DFT results

HSE06@PBE run on Ta2LaRbO7 [P4/mmm], +1% isotropic strain within the (110) plane finished: calculated Eg = 4.09 eV; vs measured: Ta2LaRbO7 (P4/mmm): optical gap = 3.88 eV (roughly, at an unstated temperature, from a Tauc plot, on a powder)
LDA run on GaLiAs2O7 [C2] finished: calculated Eg = 2.78 eV
HSE06 run on SrPbAsI [Pmm2], at 0.5 GPa finished: calculated Eg = 0.65 eV
AM05 run on ordered Ge0.1Si0.9 [R3m], -0.75% isotropic strain within the (0001) plane finished: calculated Eg = 0.45 eV
optB88-vdW run on ZrHf2Se6 [P-3m1], -2% isotropic strain within the (0001) plane finished: calculated Eg = 0.00 eV
PBE0@PBE run on In2PBr [R3m] finished: calculated Eg = 2.32 eV
HSE06@PBE run on Ga2CdO4 [Cc] finished: calculated Eg = 2.71 eV; vs measured: Ga2CdO4 (Fd-3m): band gap = 3.5 eV (powder, diffuse reflectance)
GW (G0W0@PBE) run on GeSi2O6 [C2] finished: calculated Eg = 7.83 eV
GW (G0W0@PBE) run on SnZrO4 [P-3m1], -1.5% isotropic strain within the (0001) plane finished: calculated Eg = 3.93 eV
HSEsol run on ordered Ga0.5Al0.5As [P3m1], -0.8% isotropic strain within the (0001) plane finished: calculated Eg = 1.57 eV
PBEsol+D3 run on ordered Ba0.75Ca0.25Si2 [Cmmm] finished: calculated Eg = 0.00 eV
PBEsol run on PbGeSeTe [P4/mmm] finished: calculated Eg = 0.00 eV
PBEsol run on TiZr2HfO8 [Pm], +1.5% isotropic strain within the (001) plane finished: calculated Eg = 3.24 eV
PBE0 run on InS [C2/m] finished: calculated Eg = 2.06 eV; vs measured: InS (Pnnm): band gap = 1.9 eV (single crystal, 300 K, optical measurements)
r2SCAN run on AlTlS2 [P63/mmc], on the lattice of ScTlS2 finished: calculated Eg = 0.57 eV
PBE run on Al2CuAgSe4 [I-4], lattice parameters set to AgCuGa2Se4 values finished: calculated Eg = 0.98 eV
r2SCAN run on Hf2ZrSr3O9 [P4/mmm], +1.5% isotropic strain within the (001) plane finished: calculated Eg = 3.98 eV
HSE06@PBE run on sphalerite ZnTe, +1% isotropic strain within the (110) plane finished: calculated Eg = 2.08 eV; vs measured: unstrained ZnTe (sphalerite, F-43m): band gap = 2.2 eV
LDA run on ordered Mg0.5Zn0.5F2 [I41/amd] finished: calculated Eg = 4.08 eV
rev-vdW-DF2 run on InPt2As [Pmn21] finished: calculated Eg = 0.00 eV
GW (G0W0@PBE) run on InGaAl2Sb4 [P-4m2] finished: calculated Eg = 0.83 eV
r2SCAN run on SbO2Br [P4/mmm] finished: calculated Eg = 0.00 eV
PBEsol run on Pb2KPCl2 [P-6m2], at p = 2 GPa (remark: doubtful: the gap is so narrow that the bands may be crossed or inverted) finished: calculated Eg = 0.12 eV
PBEsol+D3(BJ) run on Ga5InN6 [P3m1] finished: calculated Eg = 0.80 eV